Computed values

Ni4AlAs3 (P-6m2), -1% uniaxial strain along [0001] | PET-MAD-S 1.6 (machine-learned potential) | volume: 13.8 Å³ per atom
CsO (Immm) | GGA-PBEsol | volume: 25.4 Å³ per atom; vs observed: volume = 26.11 Å³/atom (diffraction)
SnHfPb₂O₆ (P4/mmm, no. 123) | GGA-PBEsol | volume: 13.7 Å³ per atom
Ti₂SrBaO₆ (Amm2, no. 38) | r2SCAN meta-GGA | volume: 12.5 Å³ per atom
ordered Mg₀.₅Zn₀.₅O (P3m1, no. 156) | WC | volume: 11.8 Å³ per atom
Pb₃ZnO₄ (P4mm, no. 99), -0.5% axial strain in the [100] direction | PBE+D3(BJ) | volume: 18.4 Å³ per atom
RbGeBr2I (P4/mmm) | PBE+SOC | volume: 37.1 Å³ per atom
TiCrAlC (P3m1), at 2 GPa | GGA-PBEsol | volume: 12.0 Å³ per atom
HfSiC₂ (P6₃mc, no. 186) | GGA-PBEsol | volume: 13.0 Å³ per atom
Hf3MoN4 (Pmn21), +2.4% uniaxial strain along [001] | DFT-LDA | volume: 11.1 Å³ per atom
ZnTi₃ (Pm-3m, no. 221) | PET-OMat-S (machine-learned potential) | volume: 16.2 Å³ per atom
NiTiGe half-Heusler | GGA-PBE | volume: 15.2 Å³ per atom
Ga₃Au (Amm2, no. 38), (001) biaxial strain, ε = +1.5% | GGA-PBEsol | volume: 17.8 Å³ per atom
WTaGe₂Si₂ (C2/m, no. 12) | GGA-PBEsol | volume: 14.6 Å³ per atom
AlYO₃ (R-3c, no. 167), +1% axial strain in the [0001] direction | GGA-PBE | volume: 10.4 Å³ per atom; vs observed: unstrained AlYO3 (P63/mmc): volume = 12.34 Å³/atom (diffraction)
α-La, initial symmetry P63/mmc | r2SCAN meta-GGA | volume: 37.4 Å³ per atom; vs observed: volume = 37.42 Å³/atom (diffraction)